DFT results

trigonal CdSi4P4Cl2 (P-3m1) | r2SCAN+rVV10 | D_calc 2.95 g/cm³ | crystal binding energy relative to isolated atoms 3.89 eV/atom
monoclinic BiTe2 (C2/m) | r2SCAN+rVV10 | D_calc 7.35 g/cm³ | crystal binding energy relative to isolated atoms 2.68 eV/atom | N(E_F) 0.134 per eV per atom
orthorhombic RbMn4AsS3 (Amm2) | r2SCAN+rVV10 | atomic volume 25 A^3/atom
triclinic NiVF6 (P-1) | r2SCAN+U | formation energy per atom -2.8 eV/atom
orthorhombic KLa2Ru2Cl2 (Amm2) | r2SCAN+rVV10 | D_calc 5.19 g/cm³ | energy above the convex hull of competing phases 37 meV per atom | crystal binding energy relative to isolated atoms 4.92 eV/atom | N(E_F) 0.48 per eV per atom
tetragonal Fe4Se3Br2 (P4) | r2SCAN+rVV10 | net magnetization 0.0 μ_B/atom
tetragonal MoAl (P4/nmm) | DFT-PBE | D_calc 6.61 g/cm³ | crystal binding energy relative to isolated atoms 5.09 eV/atom | N(E_F) 0.47 per eV per atom
monoclinic Li8Bi2O7 (C2/m) | DFT (r2SCAN) | D_calc 4.79 g/cm³ | energy above the convex hull of competing phases 63 meV per atom | crystal binding energy relative to isolated atoms 3.94 eV/atom
NaLiMg2F6 (Immm) | DFT (r2SCAN) | formation energy per atom -3.5 eV/atom
monoclinic CsAgSiCl6 (P21) | DFT (r2SCAN) | net magnetization 0.0 μ_B/atom
brannerite-type UTi2O6 | DFT-PBE | formation energy per atom -3.1 eV/atom; vs experimental value: formation enthalpy -2978 kJ/mol (for the composition U₀.₉₇Ti₂.₀₃O₆, at 298 K, by oxide melt solution calorimetry)
tetragonal IrCuH8 (I-4) | r2SCAN+D4 | net magnetization 0.0 μ_B/atom